Compound, Symmetry, Case, observed, Theory, Result
potassium lithium telluride KLiTe, "P4/nmm, tetragonal", under 1 GPa, -, mBJ+SOC, CBM effective mass 0.71 m0
tantalum niobium silicide TaNbSi, "P3m1, trigonal", -, -, PBEsol, cell volume per atom 17 Å³ per atom
zinc-blende AlP, "F-43m, cubic", -, -, PBEsol, CBM effective mass 0.32 m0
intermetallic Ru2Rh, "P-3m1, trigonal", -, -, r2SCAN, electron-phonon resistivity at 300 K 9 uOhm cm
tungsten niobium carbide WNbC, "R3m, rhombohedral", -, -, PBEsol, density ρ 12.29 g/cm^3; nearest-neighbor distance averaged over all atoms 2.128 angstrom; a 3.031 angstrom; c-axis length 14.71 angstrom; average Nb-site bond length (3 nearest neighbors) 2.168 angstrom
InAl2P2As, "P3m1, trigonal", -, -, PET-OMat-S (machine-learned potential), formation enthalpy -0.4 eV/atom
cubic BAs, "F-43m, cubic", uniaxially strained by +2.4% along [111], "unstrained BAs (cubic (zinc blende), F-43m): band gap = 1.82 eV (single crystal, 300 K, UV-visible absorption)", GLLB-SC, theoretical E_gap 1.6 eV
L11 PtCu, R-3m, -, -, r2SCAN, basal-plane ρλ 6.560 10⁻¹⁶ Ω m²; product of resistivity and electron mean free path along the c direction 15.27 10⁻¹⁶ Ω m²